{"compound": "tetragonal CuSe2Tl", "space_group": "I-42d, No. 122", "method": "PBE", "volume [Å³/atom]": 27, "experimental value": "volume 24.81 Å³/atom (diffraction)"}